Calculated properties

Formula, Space group, Case, Functional, Result, expt.
La2Ni4AuSb3, P-4m2, "Ag atom occupying an Au lattice site, 1 in 4", r2SCAN+rVV10, DOS near EF (about ±0.4 eV) 0.538 states/eV per atom, -
Zr6RuS, P-1, -, GGA-PBEsol, ΔHf -0.49 eV atom⁻¹, -
Y3Fe2B2N3, I4/mmm, -, vdW-DF-C09, DOS near EF (about ±0.4 eV) 0.302 states/eV per atom; spin polarization near the Fermi level -9.83 %; largest on-site spin moment 1.458 μB, -
Y3Au2Ge4, C2/m, -, DFT-LDA, DOS near EF (about ±0.2 eV) 0.403 states/eV per atom, -
AgInTe2, I-42d, -, HSE, calculated widest DOS gap near the Fermi level EF 0.989 eV; calculated HOMO-LUMO gap 0.989 eV, band gap 1.04 eV
Ti4SnC2Se, P-6m2, "neutral Se antisite on the Ti site (site 1 of 2), 32-atom cell", GGA-PBEsol, DOS near EF (about ±0.4 eV) 0.442 states/eV per atom, -
AgAuS, P21/m, "neutral S vacancy, 36-atom cell, from the pure elements", rVV10, formation enthalpy 1.90 eV, -
MnCoGe, P63/mmc, "Rh atom occupying a Co lattice site, 1 in 12", r²SCAN, DOS near EF (about ±0.4 eV) 0.460 states/eV per atom; spin polarization near the Fermi level -7.82 %; cell spin magnetic moment 51.86 μB; largest on-site spin moment 3.696 μB, -
Fe2Co2Ni3Au5, Cm, -, EAM (force field), volume per atom 13.6 A^3/atom, -
Pb7SnS8, I4/mmm, "In substituting for Pb (site 1 of 2), 1 in 14", HSE, calculated HOMO-LUMO gap 0.000 eV, -
Cs2LaLuS4, P-3m1, "neutral H interstitial defect, 32-atom cell", r²SCAN, calculated widest DOS gap near the Fermi level EF 1.360 eV; calculated HOMO-LUMO gap 0.321 eV, -
(11-20) Nb4AlC2P surface, P-6m2, 7.9 Å film, GGA-PBEsol, surface energy per unit area 2.81 J m⁻², -
Bi3SbGa2Te9, Cm, -, r2SCAN+rVV10, average interlayer spacing 10.66 Å, -
Mg6YSc3Co4, Cm, -, GGA-PBEsol, ΔHf -0.15 eV atom⁻¹, -
Cu2AlS3, Cc, -, r²SCAN, DOS near EF (about ±0.4 eV) 0.509 states/eV per atom, -
ScNiGa2, Cmcm, "(010) surface, 14.2 Å film", HSE, DOS near EF (about ±0.2 eV) 0.397 states/eV per atom, -